Computed values

Compound & Symmetry & experiment & Method & Result \\
\hline
CLiNi$_3$ & Pm-3m, #221 & - & GGA-PBE & maximum atomic magnetic moment μ$_{max}$ 0.17 μ_B; μ_0M_s 0.13 T; absolute value of the spin polarization at E$_F$ 53 %; lowest energy among non-FM spin configurations, referenced to FM 3.4 meV per magnetic atom \\
Fe$_5$Ge$_2$U$_3$ & P4/mmm, #123 & - & r²SCAN & mean atomic volume 15.4 Å3/atom \\
Cl$_2$CrI$_2$Rb$_2$ & Cmce, #64 & - & r2SCAN+rVV10 fit to orders, mean field & mean-field Curie temperature from energy mapping 369 K \\
Br$_4$Cs$_2$GeI$_2$ & I4/mmm, #139 & - & r2SCAN+rVV10 & E$_{form}$ -1.18 eV per atom \\
Sc$_3$Tl$_2$ & Immm, #71 & - & r²SCAN & ρ 7.72 g/cm^3; cohesive energy per atom 3.54 eV per atom; D(E$_F$) 0.54 per eV per atom \\
Cd2Si7P7Te2 & P-3 & - & r2SCAN+rVV10 & net magnetic moment μ 0.00 μB per atom \\
beta-V2O5 & P21/m & V2O5 (Pmmn): volume = 12.65 Å³/atom (diffraction) & r2SCAN+rVV10 & mean atomic volume 11.1 Å3/atom \\
beryllium dibromide & Pmc2$_1$, #26 & BeBr2 (Ibam): volume = 26.77 Å³/atom (diffraction) & HSE06+D3 & mean atomic volume 23.5 Å3/atom \\
CsGaTe$_3$ & P2$_1$/c, #14 & - & r2SCAN+rVV10 & mean atomic volume 39.2 Å3/atom \\
YHCl2 & P63/mmc & - & HSE & computed band gap E$_g$ 5.37 eV \\
Sr(OH)$_2$·H$_2$O & Cm, #8 & - & r2SCAN+rVV10 & mean atomic volume 8.7 Å3/atom \\
InLa$_2$NiO$_6$ & P-1, #2 & - & r2SCAN+U & maximum atomic magnetic moment μ$_{max}$ 1.07 μ_B; μ_0M_s 0.09 T; lowest energy among non-FM spin configurations, referenced to FM 8.2 meV per magnetic atom \\
NiSc$_6$Si$_3$ & P6$_3$/m, #176 & - & r²SCAN & E$_{form}$ -0.65 eV per atom \\
F$_3$SrTl & P2$_1$/m, #11 & - & r²SCAN & net magnetic moment μ 0.00 μB per atom \\
gamma-CuI & F-43m & density = 5.65 g/cm³ (zincblende), cohesive energy = 2.66 eV per atom (heats of formation) & r2SCAN+rVV10 & ρ 5.91 g/cm^3; formation energy with respect to competing phases 26 meV/atom; cohesive energy per atom 2.96 eV per atom \\
Be2(BH4)F3 & P21/c & - & r2SCAN+rVV10 & vacuum level offset ΔE$_{vac}$ between the two sides of an isolated layer 0.00 eV \\